Calculated properties

With HSE06, we obtain for Hg2SnGeP4 (space group I-4) a volume of 23.8 Å³ per atom.

With HSE12s, we obtain for HfPd5 (space group Cmmm) a volume of 15.6 Å³ per atom.

In experiments on Li2AuGa (F-43m), the volume is 14.81 Å³/atom (diffraction). Calculations on Li2AuGa (space group F-43m) with optB88-vdW yield a volume of 15.2 Å³ per atom.

With PBEsol, we obtain for LuNa2GaS4 (space group I-4) a volume of 25.4 Å³ per atom.

With r2SCAN, we obtain for PtHg2Zn3 (space group P4/mmm) a volume of 17.1 Å³ per atom.

With OFR2, we obtain for Y2RuZn (space group P4/mmm) a volume of 20.6 Å³ per atom.

With r2SCAN0, we obtain for Rb2PdO2 (space group Cmc21) a volume of 18.0 Å³ per atom.

Calculations on SrZnPt2Sn (space group I-4m2) with LDA yield a volume of 20.6 Å³ per atom.

Calculations on ScAlPAs (space group R3m) with PBEsol yield a volume of 24.1 Å³ per atom.

With r2SCAN, we obtain for BaMgAsH (space group P4/nmm) a volume of 23.1 Å³ per atom.

Calculations on Ta3NbRu2 (space group Amm2) with PBEsol yield a volume of 16.2 Å³ per atom.

Measurements on MnRh (P4/mmm) find a volume of 13.75 Å³/atom (diffraction). Calculations on L10 MnRh (space group P4/mmm) with r2SCAN yield a volume of 13.8 Å³ per atom.